Computed values

Task: estimate the PBE+D3 result for 2H-SnS₂.
Answer: static dielectric constant 15.4
In the lab, SnS2 (P-3m1) shows a static permittivity of 6.2 (along c, infrared reflectivity).

Q: What does vdW-DF3-opt2 give for MnPS₃ [#12] (remark: in its own antiferromagnetic order)?
A: The magnetic moment is 0.00 μB per atom.

Q: What does AM05 give for CsSnI3 [Pnma] (remark: it relaxed far from the starting structure)?
A: The computed least direct gap is 0.62 eV.

Q: What does DFT-r2SCAN give for InF3 [R-3c]?
A: The computed least direct gap is 5.17 eV.
In the lab, it shows a band gap of 8.2 eV.

Task: estimate the DFT-r2SCAN result for Mn₃Sn [#194] (remark: in the listed cell's axes, as a mean over any domains of the calculated Cmcm structure).
Answer: elastic constant C11 126 GPa, elastic constant C12 41.1 GPa, elastic constant C13 41.4 GPa, elastic constant C33 147 GPa, elastic constant C44 38.1 GPa and elastic constant C66 42.5 GPa
In experiments on it, the C13 is 18.1 GPa (hexagonal kagome, antiferromagnetic, single crystal, 300 K, resonant ultrasound spectroscopy), the C33 is 165.3 GPa (hexagonal kagome, antiferromagnetic, single crystal, 300 K, resonant ultrasound spectroscopy), the C44 is 52 GPa (hexagonal kagome, antiferromagnetic, single crystal, 300 K, resonant ultrasound spectroscopy) and the C66 is 50.8 GPa (hexagonal kagome, antiferromagnetic, single crystal, 300 K, resonant ultrasound spectroscopy).

Q: What does DFT-HSE06 give for barite-type BaCrO₄?
A: The formation energy is -2.25 eV per atom.
In the lab, it shows a formation enthalpy of -1446 kJ/mol.

Q: What does BEEF-vdW give for KF [#225]?
A: The TO phonon at Γ is 160 cm⁻¹.
As measured, it has a zone-centre TO phonon of 191 cm⁻¹ (300 K, absorption spectra).

Task: estimate the PBE0 result for LaTi₂Al₂₀ [#227].
Answer: volume 17.1 Å³ per atom
In experiments on it, the volume is 17.52 Å³/atom (298 K, diffraction).

Q: What does BEEF-vdW give for C15 YIr2 [Fd-3m]?
A: The formation energy is -0.81 eV per atom.
Measurements on it find a formation enthalpy of -178 kJ/mol (give or take 0.029, by direct-synthesis calorimetry).

Task: estimate the r2SCAN0 result for Fe₃Al₂Si₃O₁₂ [#230].
Answer: computed least direct gap 5.25 eV

Task: estimate the r2SCAN0 result for UB₄ [#127].
Answer: volume 10.3 Å³ per atom
In the lab, it shows a volume of 9.97 Å³/atom (diffraction).

Task: estimate the vdW-DF2 result for ZrB₁₂ [#225].
Answer: isotropic shear modulus 202 GPa, isotropic Young's modulus 463 GPa, isotropic Poisson's ratio 0.147, elastic constant C11 423 GPa, elastic constant C12 116 GPa and elastic constant C13 116 GPa
In the lab, it shows a C11 of 443 GPa (low-temperature measurement) and a C12 of 129 GPa (low-temperature measurement).

Task: estimate the RPA result for Cu3Au-type PdCu₃ (r²SCAN-relaxed geometry).
Answer: cohesive energy 3.47 eV per atom

Q: What does DFT-HSE06 give for β-pyrochlore CsOs₂O₆?
A: The formation energy is -1.11 eV per atom.

Task: estimate the DFT-PBE result for beta-Nb₃Br₈.
Answer: formation energy -0.95 eV per atom

Task: estimate the r2SCAN0 result for Cr₅B₃ [#140].
Answer: volume 9.5 Å³ per atom
Measurements on Cr5B3 (I4/mcm) find a volume of 9.91 Å³/atom (diffraction).